clinopyroxene magnesium metagermanate (C2/c), Sn_Ge, sublattice concentration 1/8
functional: RS-DDH
theoretical largest energy gap near the Fermi level: 5.626 eV
theoretical HOMO-LUMO gap: 5.626 eV
experiment: undoped MgGeO3 (Pbca): optical gap 5.68 eV (polycrystal, 295 K, diffuse reflectance)

ScMnRuSi₂ (I4̄m2), (100) surface, d_slab = 5.8 Å
functional: r2SCAN meta-GGA
E_vac − EF: 4.35 eV

Cr3Si-type Ti₃Pt, Ir_Ti, sublattice concentration 1/24
functional: BLYP
density of states within about 0.4 eV of the Fermi energy: 1.139 states/eV per atom

Ga2AlAs3 (Cc), neutral As vacancy (site 2 of 3), 48-atom cell, from the pure elements
functional: DFT (PBEsol)
remark: doubtful
E_form: 3.12 eV

SrPdGa₂ (R3̄m)
functional: DFT (PBEsol)
formation energy: -0.59 eV/atom

KTaN₂ (I4̄2d), O_N, sublattice concentration 1/16
functional: MACE-MPA-0 (machine-learned potential)
substitution energy E_sub: -2.93 eV

VAu₃ (Pm3̄m)
functional: PBEsol+DMFT
theoretical electronic band gap: 0.00 eV

cubic rubidium cadmium fluoride (Pm3̄m)
functional: DFT (PBEsol)
average ε∞: 2.455
static refractive index n(0) averaged over directions: 1.567
ne − no: 0.000

TaSn₂S₄Se₂, free-standing 2D crystal
functional: DFT (PBEsol)
density of states within about 0.4 eV of the Fermi energy: 0.271 states/eV per atom

Fr3CsCuBr3 (Amm2)
functional: HSE06 hybrid DFT
volume per atom: 52.9 Å3/atom

K₂Pd₃Se₄ (Fmmm), (110) surface, d_slab = 10.9 Å
functional: r2SCAN meta-GGA
specific surface energy: 0.79 J m-2

Nb₃W₅ (Im3̄m), V_W⁰ (next to 8 W), 32-atom supercell, Nb-rich conditions
functional: HSE06 hybrid DFT
remark: doubtful: it includes the strain energy of another functional's geometry
E_form: 5.84 eV

Pb5Se2Te3 (Immm), Bi substituting for Se, 1 in 6
functional: r2SCAN meta-GGA
a: 4.514 angstrom
unit-cell edge length b: 6.445 angstrom
lattice constant c: 22.67 angstrom
mean distance between the dopant and its 6 nearest neighbours: 3.207 angstrom
ΔV/V (per-atom volumes): 0.775 %

Hf2Fe3Sn (P63/mmc), (10-10) surface, 13.1 Å film
functional: r2SCAN meta-GGA
net spin moment: 0.87 μ_B/atom

Zr₅Te₄ (I4/m), (001) surface, d_slab = 7.6 Å
functional: HSE06 hybrid DFT
remark: doubtful: it includes the strain energy of another functional's geometry
specific surface energy: 1.22 J m-2

BaAuNiSn₂, (100) thin film, approximately 9 Å thick, indexed in the ordered unit cell, with Si on the outermost Sn sites
functional: HSE12s
E_vac − EF: 3.76 eV

Tl2CrF6 (P-3m1), (11-20) surface, 8.7 Å film
functional: DFT (PBEsol)
E_vac − EF: 6.10 eV

ScZrZn2 (P4/mmm), (110) surface, 11.5 Å film
functional: DFT (PBEsol)
specific surface energy: 1.59 J m-2

NaHf₂N₃ (P3̄m1), O_N (3-fold site), O doping level: 8.33%
functional: HSE06 hybrid DFT
theoretical largest energy gap near the Fermi level: 2.440 eV
theoretical HOMO-LUMO gap: 0.000 eV

ordered In₀.₅Al₀.₅N (Pmn2₁), V_N⁰ (site 3 of 4), supercell size: 32 atoms, reference: pure elements
functional: r2SCAN+D4
E_form: 4.76 eV

GaAl3B4N8 (Cm), P substituting for N (site 3 of 8), 1 in 16
functional: DFT (PBEsol)
remark: doubtful: the cell isn't fully relaxed
substitution energy E_sub: 7.11 eV

ordered Sn₀.₅Si₃Ge₂.₅C (P1), Sb_Ge (site 1 of 5), sublattice concentration 1/10
functional: optB88-vdW
remark: doubtful: it includes the strain energy of another functional's geometry
substitution energy E_sub: 1.03 eV

Zr₆NiGe₂ (P6̄2m)
functional: DFT (PBEsol)
density of states within about 0.4 eV of the Fermi energy: 1.045 states/eV per atom

Zr₂O (P4₂/mnm)
functional: r2SCAN+D3(BJ)-ATM
volume per atom: 15.9 Å3/atom